Simulation summary

With GGA-PBEsol, we obtain for TiO₂ (titanium dioxide) (P3₂21) a mean atomic volume of 19.7 Å³/atom. Experimentally, TiO2 (P42/mnm) has a volume of 10.41 Å³/atom (diffraction).